{"formula": "ZnSe (zinc selenide)", "case": "-3% biaxial strain in the (001) plane", "expt.": "unstrained ZnSe (F-43m): volume = 22.76 Å³/atom (diffraction)", "xc": "DFT (LDA)", "volume [Å³/atom]": 21.3}
{"formula": "ordered Sn0.25Ge0.75O2", "sg": "Immm", "case": "-0.8% uniaxial strain along [010]", "xc": "PBE+D3(BJ)", "average electron effective mass [m_e]": 0.20}
{"formula": "tetragonal HfO2", "case": "at 8 GPa", "expt.": "HfO2 (phase not stated) at ambient pressure: smallest direct gap = 5.9 eV", "xc": "GW (G0W0@PBEsol)", "computed smallest direct gap [eV]": 6.218}
{"formula": "intermetallic MnFe2Ga", "sg": "I4/mmm", "xc": "rVV10", "density of states N(E) averaged over approximately EF ± 0.4 eV [states/eV per atom]": 0.805, "largest atomic spin magnetic moment [Bohr magnetons]": 2.173}
{"formula": "NaLaHf2O6", "sg": "I-42m", "case": "at 4 GPa", "xc": "DFT-PBEsol", "volume [Å³/atom]": 12.8}
{"formula": "Zn2Hg2S3Se", "sg": "Pmm2", "xc": "DFT-PBE", "lattice parameter a [angstrom]": 4.077, "cell parameter along the b axis [angstrom]": 8.104, "lattice parameter c [angstrom]": 5.862, "mass per unit volume [g/cc]": 6.061, "average nearest-neighbor distance [angstrom]": 2.448, "shortest Se–X distance (X in the first shell) [angstrom]": 2.477}
{"formula": "AgHF2", "sg": "R-3m", "xc": "PBEsol+D3(BJ)", "formation enthalpy [eV atom⁻¹]": -1.19}
{"formula": "ordered LiTa0.5Nb0.5O3", "sg": "R3", "case": "+1% biaxial strain in the (0001) plane", "xc": "SevenNet-0 (machine-learned potential)", "energy relative to the unstrained structure [meV/atom]": 1.279, "mean in-plane stress σ∥ (positive = tensile) [GPa]": 1.824}
{"formula": "ordered In0.5Al0.5P0.5As0.5", "sg": "Pmm2", "xc": "DFT-PBEsol", "lattice parameter a [angstrom]": 4.066, "cell parameter along the b axis [angstrom]": 4.091, "lattice parameter c [angstrom]": 5.769, "mass per unit volume [g/cc]": 4.286, "average nearest-neighbor distance [angstrom]": 2.451}
{"formula": "intermetallic Au9HgSn2", "sg": "C2", "xc": "DFT-r2SCAN", "density of states N(E) averaged over approximately EF ± 0.4 eV [states/eV per atom]": 0.275}
{"formula": "TiS (titanium sulfide)", "sg": "P6_3/mmc", "case": "+1.5% uniaxial strain along [11-20]", "expt.": "unstrained TiS (P63/mmc): volume = 15.18 Å³/atom (diffraction)", "xc": "LAK", "volume [Å³/atom]": 15.4}
{"formula": "rock salt SrTe", "sg": "Fm-3m", "expt.": "smallest direct gap = 3.6 eV (optical spectroscopy)", "xc": "GW (G0W0@PBE)", "computed VBM–CBM gap [eV]": 2.90}
{"formula": "NbSiC2", "sg": "P-4m2", "xc": "DFT-PBE", "frequency of the lowest Γ-point optical mode (negative values denote imaginary frequencies) [cm-1]": 196.6}
{"formula": "SnGe2SeTe2", "sg": "P-3m1", "xc": "DFT-r2SCAN", "formation enthalpy [eV atom⁻¹]": -0.11}
{"formula": "intermetallic KCo2Zn9", "sg": "P6/mmm", "case": "at 3 GPa", "xc": "DFT (LDA)", "remark": "doubtful: the cell's symmetry or starting geometry may have kept it from a lower structure", "density of states N(E) averaged over approximately EF ± 0.4 eV [states/eV per atom]": 0.530}
{"formula": "ZnSiN2", "sg": "P3m1", "xc": "DFT-PBEsol", "mass per unit volume [g/cc]": 4.825, "average nearest-neighbor distance [angstrom]": 1.781, "lattice parameter a [angstrom]": 3.044, "lattice parameter c [angstrom]": 5.210, "avg. NN distance at the Si site (4 neighbors) [angstrom]": 1.820}
{"formula": "intermetallic TiTa2WAl8", "sg": "Imm2", "xc": "PET-OMAD-S (machine-learned potential)", "Hill-averaged shear modulus GH [GPa]": 58.83, "isotropic Young's modulus in the Voigt–Reuss–Hill (VRH) scheme [GPa]": 153.6}
{"formula": "Al4P3As", "sg": "Cm", "xc": "DFT-PBE", "formation enthalpy [eV atom⁻¹]": -0.59}
{"formula": "In2GaTe2Se", "sg": "Immm", "case": "at 2 GPa", "xc": "DFT-r2SCAN", "longest Se–neighbour distance in the first coordination sphere [angstrom]": 3.011, "volumetric strain [%]": -3.590}
{"formula": "AlBAs2", "sg": "Cm", "xc": "DFT-PBE", "density of states N(E) averaged over approximately EF ± 0.4 eV [states/eV per atom]": 0.154}
{"formula": "Mg3Zn2CdS3Se3", "sg": "P31m", "case": "+2.4% uniaxial strain along [0001], other dimensions held", "xc": "DFT-PBEsol", "remark": "without LO-TO splitting", "top zone-centre optical mode [cm-1]": 328}
{"formula": "WMoSe4", "sg": "Pmma", "case": "-1% biaxial strain in the (100) plane", "xc": "PBE+D3(BJ)", "longest W–neighbour distance in the first coordination sphere [angstrom]": 2.526, "strain perpendicular to the (100) plane [%]": 0.408}
{"formula": "zinc blende Si0.5Ge0.5", "case": "+2.4% biaxial strain in the (110) plane", "xc": "DFT-r2SCAN", "volume [Å³/atom]": 22.3}
{"formula": "intermetallic TaWNb", "sg": "Amm2", "case": "on the lattice of TaWMo", "xc": "DFT-r2SCAN", "density of states N(E) averaged over approximately EF ± 0.2 eV [states/eV per atom]": 0.887}